{"compound": "MnCaSi", "space_group": "P4/nmm", "method": "DFT (PBEsol)", "magnetic moment [Bohr magnetons per atom]": 0.59}
{"compound": "NiAgIr6", "space_group": "P-6m2", "method": "revTPSS", "magnetic moment [Bohr magnetons per atom]": 0.39}
{"compound": "Fe5B2P", "space_group": "I4/mcm", "experiment": "saturation moment per atom = 1.075 μB (tetragonal Cr5B3-type, single crystal, magnetisation)", "method": "DFT-LDA", "magnetic moment [Bohr magnetons per atom]": 0.83}
{"compound": "V2GeO5", "space_group": "Cmc21", "method": "DFT (r2SCAN)", "magnetic moment [Bohr magnetons per atom]": 0.00}
{"compound": "Ru3Co2Cu", "space_group": "Pm", "system": "-3% uniaxial strain along [010]", "method": "DFT (PBE)", "magnetic moment [Bohr magnetons per atom]": 0.44}
{"compound": "ZrCrCN", "space_group": "P4/mmm", "method": "DFT (PBE)", "magnetic moment [Bohr magnetons per atom]": 0.54}
{"compound": "V3ZrO8", "space_group": "P-4m2", "method": "DFT (r2SCAN)", "magnetic moment [Bohr magnetons per atom]": 0.25}
{"compound": "MnCaO2", "space_group": "C2/m", "method": "DFT-LDA", "magnetic moment [Bohr magnetons per atom]": 0.00}